Simulation summary

Task: estimate the HSE06 result for Ag6Mg2B (Fm-3m, no. 225).
Answer: N(E) within ~0.2 eV of EF 0.220 states/eV per atom

Q: What does TASK give for PtNa2O2 (P-3m1, no. 164) (in the Na2NiO2 lattice)?
A: The N(E) within ~0.2 eV of EF is 1.014 states/eV per atom.

Q: What does HLE17 give for AlMg2GeP (P2_1/m, no. 11)?
A: The N(E) within ~0.2 eV of EF is 0.099 states/eV per atom.

Q: What does r2SCAN+SOC give for ScPd2Sb (I4/mmm)?
A: The N(E) within ~0.2 eV of EF is 0.197 states/eV per atom and the average Fermi velocity is 3.440 10⁵ m/s.

Q: What does HISS give for Mn3Si (Pm-3n, no. 223) (in the Mo3Si lattice)?
A: The N(E) within ~0.2 eV of EF is 0.314 states/eV per atom, the DOS spin polarization near EF is -24.66 % and the largest local spin magnetic moment μ_spin is 4.034 μB.
Experiment gives unstrained Mn3Si (DO3, Fm-3m) an ordered moment of 0.19 μB (for Mn, A,C site).

Task: estimate the revTPSS result for Co2N (Pnnm, no. 58).
Answer: N(E) within ~0.2 eV of EF 0.867 states/eV per atom

Q: What does rMS-RPBEl give for GaSr2O4 (I4/mmm, no. 139) (remark: doubtful: the average over energy may be far from the value at the Fermi level itself, and can even change the other way)?
A: The N(E) within ~0.2 eV of EF is 1.329 states/eV per atom.

Task: estimate the LDA result for BaPdZn2 (R-3m) (on the lattice of BaCuZn2).
Answer: N(E) within ~0.2 eV of EF 0.615 states/eV per atom and average Fermi velocity 4.934 10⁵ m/s

Task: estimate the r2SCAN result for Ti2CN (Pnnm, no. 58).
Answer: N(E) within ~0.2 eV of EF 0.393 states/eV per atom

Q: What does PBEsol give for CdAlLa2 (P4/mmm, no. 123)?
A: The N(E) within ~0.2 eV of EF is 0.837 states/eV per atom, the average Fermi velocity is 3.128 10⁵ m/s, the modulus of rigidity (Hill average) is 22.10 GPa, the Hill-averaged Young's modulus is 57.81 GPa, the C11 is 62.03 GPa and the C12 is 37.65 GPa.

Q: What does OFR2 give for ordered Hf0.25Ti0.75C (Pm-3m, no. 221)?
A: The N(E) within ~0.2 eV of EF is 0.140 states/eV per atom.

Q: What does PBEsol give for Ir2Cu (P-3m1, no. 164)?
A: The N(E) within ~0.2 eV of EF is 0.726 states/eV per atom, the average Fermi velocity is 5.634 10⁵ m/s, the modulus of rigidity (Hill average) is 151.8 GPa, the Hill-averaged Young's modulus is 389.4 GPa, the C11 is 595.5 GPa and the C12 is 190.6 GPa.

Task: estimate the LDA result for Heusler TaRu2Al (Fm-3m).
Answer: N(E) within ~0.2 eV of EF 0.043 states/eV per atom

Task: estimate the HSE06 result for NbZn2Ga (P4/mmm) (-1.5% uniaxial strain along [100]).
Answer: N(E) within ~0.2 eV of EF 0.179 states/eV per atom, average Fermi velocity 8.685 10⁵ m/s, total energy per atom referenced to zero strain 2.114 meV per atom and axial stress under uniaxial loading (tensile positive) -3.083 GPa

Task: estimate the AM05 result for ordered CGe0.5Si3.5 (R3m, no. 160).
Answer: N(E) within ~0.2 eV of EF 0.131 states/eV per atom

Task: estimate the r2SCAN result for ZrCu2Ge (Fm-3m).
Answer: N(E) within ~0.2 eV of EF 0.377 states/eV per atom and average Fermi velocity 5.576 10⁵ m/s

Task: estimate the r2SCAN result for B20-type MnGe (external pressure of 10 GPa).
Answer: N(E) within ~0.2 eV of EF 0.390 states/eV per atom, DOS spin polarization near EF -17.04 % and largest local spin magnetic moment μ_spin 2.472 μB
In the lab, MnGe (B20 cubic, P213) at ambient pressure shows an ordered moment of 1.83 μB (for Mn, 10 K, neutron powder diffraction).

Task: estimate the r2SCAN result for YZn4Ag (F-43m).
Answer: N(E) within ~0.2 eV of EF 0.495 states/eV per atom, intraband plasma frequency ωp (isotropic average) 5.427 eV and orientationally averaged ρλ figure of merit 11.29 10⁻¹⁶ Ω m²

Task: estimate the HSE06 result for SnMoW (I4/mmm, no. 139) (biaxially strained by +1% in the (001) plane, cell otherwise fixed).
Answer: N(E) within ~0.2 eV of EF 0.235 states/eV per atom, total energy per atom referenced to zero strain 5.014 meV per atom and average in-plane stress (tensile positive) 4.327 GPa

Q: What does r2SCAN+SOC give for TiNbTaSi6 (P2, no. 3)?
A: The N(E) within ~0.2 eV of EF is 0.234 states/eV per atom.

Q: What does r2SCAN give for W2TaHfC4 (Cmmm, no. 65)?
A: The N(E) within ~0.2 eV of EF is 0.344 states/eV per atom.

Q: What does PBEsol give for Ti2GaP (R-3m)?
A: The N(E) within ~0.2 eV of EF is 0.576 states/eV per atom, the average Fermi velocity is 2.425 10⁵ m/s, the modulus of rigidity (Hill average) is 42.24 GPa, the Hill-averaged Young's modulus is 113.1 GPa, the C11 is 181.6 GPa and the C12 is 83.77 GPa.

Q: What does PBEsol give for Cd2ZnLa3 (P4/mmm, no. 123) (in the La3ZnIn2 lattice)?
A: The N(E) within ~0.2 eV of EF is 1.074 states/eV per atom, the intraband plasma frequency ωp (isotropic average) is 3.658 eV, the in-plane Drude plasma frequency is 3.683 eV, the c-axis Drude plasma frequency is 3.609 eV, the orientationally averaged ρλ figure of merit is 15.70 10⁻¹⁶ Ω m² and the ρλ figure of merit for basal-plane transport is 14.93 10⁻¹⁶ Ω m².

Task: estimate the vdW-DF-cx result for Tl2Zn (I4/mcm, no. 140).
Answer: N(E) within ~0.2 eV of EF 0.427 states/eV per atom